formula & symmetry & case & method & remark & volume per atom [Å^3/atom] & experiment \\
\hline
Cr3Pb & Pm-3n, cubic & - & PET-OMat-S (machine-learned potential) & - & 14.1 & - \\
Se5TeTi3 & P3m1, trigonal & - & PBE+D3(BJ) & - & 21.2 & - \\
SSeZr & P-3m1, trigonal & - & PBE+D3(BJ) & - & 23.0 & - \\
CaO2SSn & P4/mmm, tetragonal & at 3 GPa & PET-OMat-S (machine-learned potential) & - & 16.5 & - \\
Ge2Pd2Ru3Si3 & Cmmm, orthorhombic & at 3 GPa & MACE-MPA-0 (machine-learned potential) & - & 13.5 & - \\
AsNb2O10Ta & Pm, monoclinic & at 4 GPa & DFT-PBEsol & - & 13.0 & - \\
Pd & Fm-3m & - & WC & - & 14.7 & volume = 14.71 Å³/atom (diffraction) \\
CdHg4S5 & I-4m2 & - & PET-OMat-S (machine-learned potential) & - & 26.8 & - \\
beta-gallium(III) oxide & C2/m, monoclinic & (001) plane strained biaxially by +3% & MACE-MPA-0 (machine-learned potential) & - & 11.4 & unstrained Ga2O3 (C2/m): volume = 10.44 Å³/atom (273 K, diffraction) \\
CuMgSSe & P3m1, trigonal & - & vdW-DF-cx & - & 22.2 & - \\
lutetium niobate (LuNbO4) & P-4m2, tetragonal & - & DFT-PBE & - & 11.3 & - \\
hafnium silicon selenide (HfSiSe) & P4/nmm, tetragonal & - & DFT-PBEsol & - & 17.6 & volume = 18.27 Å³/atom (diffraction) \\
Pb2ZrTiO6 & Amm2 & at 10 GPa & SevenNet-0 (machine-learned potential) & - & 13.1 & - \\
indium monotelluride (InTe) & C2/m, monoclinic & - & PBE+D3(BJ) & - & 30.2 & InTe (Fm-3m): volume = 29.22 Å³/atom (diffraction) \\
cuprite-type silver(I) oxide & - & - & DFT (LDA) & - & 17.0 & volume = 17.50 Å³/atom (diffraction) \\
CdS2Te2Zn3 & Cmm2, orthorhombic & under uniaxial strain of +0.5% in the [001] direction & DFT-PBE & - & 26.4 & - \\
LAO (LaAlO3) & I4/mcm, tetragonal & (001) plane strained biaxially by +1% & DFT-PBE & - & 11.3 & unstrained LaAlO3 (Pm-3m): volume = 11.11 Å³/atom (diffraction) \\
ferroelectric LiTaO3 & R3c & - & MACE-MPA-0+D3(BJ) (machine-learned potential) & - & 10.6 & volume = 10.56 Å³/atom (diffraction) \\
Al2GaO6Sc & R3, rhombohedral & (0001) plane strained biaxially by +3% & DFT-PBEsol & - & 10.0 & - \\
NbNi2PtSi4 & Pm, monoclinic & - & DFT-PBEsol & - & 14.0 & - \\
ordered Mg0.25Zn0.75O & P3m1, trigonal & - & PET-OMAD-S (machine-learned potential) & - & 11.8 & - \\
CoFeGeSi & P21, monoclinic & - & PET-OMat-S (machine-learned potential) & - & 11.7 & - \\
zinc-blende cadmium sulphide & - & - & PBE+D3(BJ) & - & 25.1 & volume = 24.81 Å³/atom (diffraction) \\
AlAs5Ga2In2 & Cm, monoclinic & under uniaxial strain of +0.5% in the [001] direction & DFT-r2SCAN & - & 25.0 & - \\
CNbV & P4/nmm, tetragonal & - & DFT-PBEsol & - & 11.9 & - \\
AgCl6Cs2La & Fm-3m, cubic & - & PET-OMAD-S (machine-learned potential) & - & 31.8 & - \\
AuCs2CuO2 & C2/m, monoclinic & - & DFT-r2SCAN & - & 28.2 & - \\
manganese(II) oxide (MnO) & P42/mmc, tetragonal & - & DFT-PBEsol & not the ground state & 10.8 & MnO (Fm-3m): volume = 10.96 Å³/atom (diffraction) \\
Ge2N4Si & Pm, monoclinic & (001) plane strained biaxially by +1% & SevenNet-l3i5+D3(BJ) (machine-learned potential) & - & 11.9 & - \\
ScGe2SbTe5 & P3m1 & +1.2% uniaxial strain along [11-20] & rev-vdW-DF2 & - & 29.3 & - \\
Co2GeSi & P4/mmm & at 8 GPa & BLYP & - & 11.9 & - \\
C3Si2Ti & P63mc, hexagonal & - & DFT-PBE & - & 11.4 & - \\